Compound, Space group, Method, Result, experiment
BrCs2Hg2I5, C2, HSE06, theoretical band gap 3.01 eV, -
Br2ClINb, Immm, r²SCAN+rVV10, density 4.56 g/cm³; energy above competing phases 26 meV/atom; cohesive energy 3.57 eV/atom, -
BO3Sb, Pna2_1, r²SCAN+D4, density 4.40 g/cm³; energy above competing phases 53 meV/atom, -
vacancy-ordered double perovskite cesium titanium(IV) bromide, -, rev-vdW-DF2, theoretical band gap 1.47 eV, optical gap = 1.76 eV (diffuse reflectance)
FeCoIrAl, P4/nmm, r2SCAN, formation energy -0.55 eV per atom, -
LaCuCdAs2, P3m1, r²SCAN+rVV10, net magnetic moment 0.00 μB per atom, -
As2Ge5S5, P3m1, PBE, formation energy -0.18 eV per atom, -
AuCl2Li, R-3m, "PBEsol, on the structure from HSE06+D3, of the electrons alone", refractive index in PBEsol 2.081; birefringence in PBEsol 0.218, -